PbS2O3 (Pbca): theory against experiment

### Volume
| source | value | notes |
|---|---|---|
| experiment | 16.68 Å³/atom | 293 K, diffraction |
| r²SCAN+rVV10 | 16.39 Å³/atom | calculated |

### Density
| source | value | notes |
|---|---|---|
| experiment | 5.18 g/cm³ | 298 K |
| r²SCAN+rVV10 | 5.39 g/cm³ | calculated |

### Formation energy
| source | value | notes |
|---|---|---|
| experiment | -661.3 kJ/mol, or -1.142 eV/atom | formation enthalpy, 298.15 K |
| r²SCAN+rVV10 | -1.207 eV/atom | calculated |